DFT results

[optB88-vdW] SnSrO2 (space group P4mm) (remark: without LO-TO splitting): highest phonon wavenumber at q = 0 (without LO–TO splitting) = 353 cm^-1
[PET-MAD-S 1.6 (machine-learned potential)] BiAlAg6 (space group Pmm2): minimum optical phonon frequency ω_min at the Γ point (imaginary modes negative) = 43.52 cm^-1
[PBEsol] ZnCdS2 (space group P3m1), ε_[11-20] = +2%, uniaxial: electron band mass = 0.13 m0
[PBEsol] Pt2Ir2Mo3W (space group Pmm2): electronic DOS in a window of about ±0.2 eV centered on the Fermi energy = 0.513 states/eV per atom
[HSE06@PBE] SnSiO4 (space group P21), on the lattice of GeSiO4: calculated smallest direct gap = 4.247 eV
[HSE06+SOC] TiO2 (space group Fm-3m), in the HfO2 lattice: calculated band-gap energy = 2.4 eV [observed: unstrained TiO2 (phase not stated): band gap = 3.03 eV (300 K)]
[PBE] antifluorite Rb2S (space group Fm-3m), biaxially strained by -1% in the (001) plane: ΔE vs. the undeformed cell = 1.497 meV/atom, mean in-plane stress σ∥ (positive = tensile) = -0.339 GPa
[PBE] GaInO3 (space group R-3): formation energy per atom = -1.6 eV atom⁻¹
[PET-MAD-S 1.6 (machine-learned potential)] Sn8Pd3Au5 (space group P-3m1), biaxially strained by -1.5% in the (0001) plane: ΔE vs. the undeformed cell = 4.223 meV/atom, mean in-plane stress σ∥ (positive = tensile) = -1.940 GPa
[PBE] LuCaBaAsO6 (space group P42/mmc), +2% biaxial strain in (001), no Poisson relaxation (remark: doubtful): mh* (harmonic average over directions) = 1.328 m0, ΔE vs. the undeformed cell = 10.51 meV/atom
[PBEsol] Al (space group Fm-3m): calculated density = 2.760 g/cm³, average nearest-neighbour interatomic distance = 2.842 Å, a-axis lattice constant = 4.019 Å, ⟨dNN⟩ (Al site, 12-fold coordination) = 2.842 Å [observed: density = 2.7 g/cm³ (cubic, 293 K), a = 4.049 Å (298 K)]
[PBE] TiMo3N2 (space group Imm2), +2% biaxial strain in the (001) plane, other dimensions held: electronic DOS in a window of about ±0.2 eV centered on the Fermi energy = 0.440 states/eV per atom, ΔE vs. the undeformed cell = 18.91 meV/atom, mean in-plane stress σ∥ (positive = tensile) = 12.10 GPa
[BLYP] bcc Fe (space group Im-3m): elastic stiffness coefficient c12 = 124.4 GPa, elastic stiffness coefficient c44 = 68.97 GPa, largest local magnetic moment (spin contribution) = 2.209 μ_B [observed: C12 = 146 GPa (α, 298 K), C44 = 112 GPa (α, single crystal, 293 K, ultrasonic), ordered moment = 2.18 μB (for Fe, spin moment, 3d plus 4s, neutron diffraction)]
[EAM (force field)] bcc Nb, biaxially strained by -1.5% in the (001) plane: cell volume per atom = 18 Å3/atom [observed: unstrained Nb (Im-3m): volume = 17.98 Å³/atom (diffraction)]
[HSE06@PBE] Zn3Mg2O5 (space group Imm2), biaxially strained by +3% in the (010) plane: calculated smallest direct gap = 3.112 eV [observed: Zn0.6Mg0.4O (alloy, wurtzite, P63mc): optical gap = 4.35 eV (film, 298 K, approximate, excitonic absorption edge, barrier layers, optical transmittance)]
[WC] Mn3Hg2O8 (space group C2/m): cell volume per atom = 11 Å3/atom
[PET-OMat-S (machine-learned potential)] ZnTe (space group R3m): cell volume per atom = 30 Å3/atom [observed: ZnTe (F-43m): volume = 28.08 Å³/atom (diffraction)]
[LDA] AlGa3In4N8 (space group P-4), biaxially strained by +1% in the (001) plane: calculated band-gap energy = 0.6 eV
[PBEsol] CuCoFe2 (space group P2/m), biaxially strained by +1.2% in the (001) plane: calculated band-gap energy = 0.0 eV
[PET-OMat-S (machine-learned potential)] Pt3TeO6 (space group R3): cell volume per atom = 14 Å3/atom
[LDA] CsGe3P3 (space group Pmc21): calculated density = 4.048 g/cm³, average nearest-neighbour interatomic distance = 2.495 Å, a-axis lattice constant = 3.636 Å, unit-cell parameter b = 9.594 Å, length of lattice vector c = 10.44 Å, ⟨dNN⟩ (Cs site, 6-fold coordination) = 3.528 Å
[PBE] BaSb2O6 (space group P-31m), +2.4% biaxial strain in (0001), no Poisson relaxation: minimum optical phonon frequency ω_min at the Γ point (imaginary modes negative) = 75.20 cm^-1
[PBE] SnSi7C8 (space group Cm), ε_[001] = -3%, uniaxial: cell volume per atom = 11 Å3/atom
[PW91] Sc4YInN6 (space group Pm): calculated smallest direct gap = 0.528 eV
[PBE] Co2Mo (space group P63/mmc), in the TaCo2 lattice: electronic DOS in a window of about ±0.4 eV centered on the Fermi energy = 1.435 states/eV per atom, DOS spin polarization near EF = -18.54 %, largest local magnetic moment (spin contribution) = 1.444 μ_B
[AM05] TiZrHfN3 (space group Imm2), +1.5% [100] uniaxial strain, lateral dimensions fixed: electronic DOS in a window of about ±0.2 eV centered on the Fermi energy = 0.381 states/eV per atom
[PET-OMat-S (machine-learned potential)] MnZnHf2O6 (space group R3): minimum optical phonon frequency ω_min at the Γ point (imaginary modes negative) = 100.9 cm^-1
[GFN1-xTB (tight binding)] MoNbS2Se2 (space group P3m1), +1.6% biaxial strain in (0001), no Poisson relaxation: electronic DOS in a window of about ±0.2 eV centered on the Fermi energy = 0.799 states/eV per atom, ΔE vs. the undeformed cell = 4.385 meV/atom, mean in-plane stress σ∥ (positive = tensile) = 2.290 GPa
[PBEsol] Ga5P3As2 (space group R3m), ε_[0001] = +0.5%, uniaxial: average Poisson strain = -0.092 %
[r2SCAN] Te3MoO12 (space group Pmm2): formation energy per atom = -1.1 eV atom⁻¹
[revPBE] ZrNiAl-type RuHfP: cell volume per atom = 15 Å3/atom
[optB88-vdW] MoW3Se6Te2 (space group P-6m2): formation energy per atom = -0.4 eV atom⁻¹